DFT results

crystal, space group, case, method, remark, result, experiment
intermetallic MgNbPt2, No. 123, -, GGA-PBEsol, -, VRH shear modulus G 96.40 GPa; modulus of elasticity (Hill average) 244.9 GPa; second-order elastic constant C11 340.4 GPa; second-order elastic constant C12 75.02 GPa; second-order elastic constant C13 131.6 GPa; second-order elastic constant C33 246.2 GPa, -
SrLi2Al3, P6/mmm, -, DFT-LDA, without LO-TO splitting, maximum zone-center phonon frequency (no LO-TO splitting) 458 1/cm, -
cesium palladium hydride Cs2PdH6, No. 225, 3 GPa, HSE06 hybrid DFT, -, calculated direct band gap 4.184 eV, -
magnesium nitride, No. 194, +3% equibiaxial strain in (0001), r2SCAN meta-GGA, -, min. optical phonon freq. at Γ (imag. as negative) 146.4 1/cm, -
InAl2NAs2, No. 44, -0.75% equibiaxial strain in (100), SOGGA, -, strain energy per atom 1.237 meV per atom; mean biaxial stress (tension positive) -1.322 GPa, -
NbPt, Pmma, -, r2SCAN meta-GGA, -, calculated E_g 0.00 eV, "NbPt (phase not stated): band gap = 0 eV (a metal, no gap)"
intermetallic YAu5, No. 216, -, PBEsol+SOC, -, calculated E_g 0.00 eV, -
AgHg2InTe2Se2, No. 42, -, LAK, doubtful: it includes the strain energy of another functional's geometry, "E_mix (ref. AgHg2InSe4 and AgHg2InTe4, both I-42m) 11.36 meV per atom", -
FePd2Cu, P4/mmm, +1.5% uniaxial strain along [001], HISS, doubtful: it relaxed to a cell whose proportions differ from the given one's by over 8%, volume per atom 14.3 Å3/atom, -
intermetallic VAgAl2, No. 123, -, rMS-RPBEl, -, volume per atom 15.3 Å3/atom, -
ordered IrSi0.5Ge1.5, No. 6, -, r2SCAN meta-GGA, -, average bond length from Ge to its 6 closest atoms 2.637 angstrom; average bond length from Si to its 6 closest atoms 2.575 angstrom, -
zinc aluminum bismuth oxide Zn2AlBiO6, No. 146, -, r²SCAN+D4, doubtful: it includes the strain energy of another functional's geometry, heat of formation -1.81 eV per atom, -
indium bismuth oxide InBiO4, No. 65, -, r2SCAN meta-GGA, -, a-axis length 6.807 angstrom; unit-cell parameter b 7.062 angstrom; c-axis length 3.355 angstrom; density ρ 7.985 g/cm³; mean nearest-neighbour distance 2.107 angstrom, -
Sr3CaH8, I4/mmm, -, r²SCAN+D3(BJ)-ATM, -, volume per atom 15.6 Å3/atom, -
intermetallic ScPt2Zn, No. 123, -, r2SCAN meta-GGA, -, heat of formation -1.04 eV per atom, -
Si7C, No. 25, -1.2% [010] uniaxial strain, mBEEF, -, strain energy per atom 1.749 meV per atom; uniaxial stress (tension positive) -2.704 GPa, -
intermetallic V2NiCu, No. 123, -, GGA-PBEsol, without LO-TO splitting, maximum zone-center phonon frequency (no LO-TO splitting) 287 1/cm, -
rubidium gold fluoride RbAuF6, No. 148, -, vdW-DF-C09, -, B_0 30 GPa, -
strontium nickel silicide SrNiSi3, No. 42, -, r2SCAN meta-GGA, -, DOS near E_F (about ±0.4 eV) 0.296 states/eV per atom; highest Gamma-point phonon wavenumber of the calculated cell 356.2 1/cm, -
calcium zinc oxysulfide, No. 156, -, HSE06 hybrid DFT, -, calculated E_g 3.86 eV, CaZnOS (P63mc): band gap = 3.7 eV (experimental value quoted from Sambrook et al. 2007)
intermetallic Hf5Pd, No. 123, -, optB88-vdW, -, calculated E_g 0.00 eV, -
ilmenite-type ZnSiO3, R-3, -1.5% uniaxial strain along [1-100], r2SCAN meta-GGA, without LO-TO splitting, maximum zone-center phonon frequency (no LO-TO splitting) 806 1/cm, -
intermetallic MnFe2Pt3, No. 123, -, vdW-DF-C09, not the ground state, calculated E_g 0.00 eV, -
ordered Ge0.5Si0.5O2, No. 65, -1% equibiaxial strain in (001), GAM, -, calculated E_g 2.93 eV, -
intermetallic IrRhAl4, No. 12, -, HSE06 hybrid DFT, -, min. optical phonon freq. at Γ (imag. as negative) 114.6 1/cm, -
lanthanum bismuth aluminum oxide LaBiAl2O6, No. 146, -, HSE06 hybrid DFT, -, heat of formation -2.76 eV per atom, -
Zn3Al, Pm-3m, -, MS0, -, volume per atom 14.6 Å3/atom, -
strontium zinc oxide Sr2ZnO3, No. 62, -, GGA-PBEsol, -, S-wave velocity of the polycrystalline material 3.056 km/s; elastic Debye temperature θ_D 416.9 K, -
Pb3Sn2SeTe4, No. 166, "(11-20) plane strained biaxially by +1.6%, remaining dimensions unchanged", HSE06 hybrid DFT, -, calculated E_g 0.65 eV, -
NbWSSe3, P3m1, -0.8% biaxial strain in the (0001) plane, r²SCAN+D3(BJ), -, DOS near E_F (about ±0.2 eV) 0.495 states/eV per atom; strain energy per atom 2.025 meV per atom; mean biaxial stress (tension positive) -1.910 GPa, -
Na3HF2, P-3m1, -, PET-MAD-S 1.6 (machine-learned potential), -, volume per atom 12.5 Å3/atom, -
Ca2MgNAs, P4/mmm, -, DFT-LDA, -, min. optical phonon freq. at Γ (imag. as negative) 55.27 1/cm, -